Simulation summary

According to DFT-LDA, sinoite (disilicon dinitride oxide) has a V/N of 11.8 Å³/atom. Experimentally, Si2N2O (Cmc21) has a volume of 11.70 Å³/atom (diffraction).

According to DFT-LDA, Zn3S2Se in Cc (uniaxial strain ε = -0.8% along [100]) has a V/N of 19.3 Å³/atom.

At the SevenNet-0 (machine-learned potential) level, Hf4NbC5 in R-3m shows a V/N of 12.3 Å³/atom.

At the rev-vdW-DF2 level, Sn4Se5Te3 in Pm shows a V/N of 30.5 Å³/atom.

At the PET-OMAD-S (machine-learned potential) level, Sn2CGe in P-4m2 (under an applied pressure of 1.5 GPa) shows a V/N of 21.2 Å³/atom.

At the PBE+U level, Mg2VGaO5 in Cc shows a V/N of 11.1 Å³/atom.

At the r2SCAN+D4 level, Ga2AsSb in P3m1 shows a V/N of 25.5 Å³/atom.

At the GGA-PBE level, Ba2TiRuO6 in P4/mmm shows a V/N of 13.1 Å³/atom.

At the GGA-PBEsol level, SrIn2Ag in P4/mmm (uniaxial strain ε = +3% along [100]) shows a V/N of 25.0 Å³/atom.

According to PBE+D3(BJ), Zr2Sn3Se10 in C2/m (+3% biaxial strain in the (100) plane) has a V/N of 26.0 Å³/atom.

At the PET-MAD-S 1.6 (machine-learned potential) level, Ge3Si in P3m1 (-1.5% uniaxial strain along [0001]) shows a V/N of 21.9 Å³/atom.

According to GGA-PBE, Ti2HgN2 in P4mm (under an applied pressure of 10 GPa) has a V/N of 15.2 Å³/atom.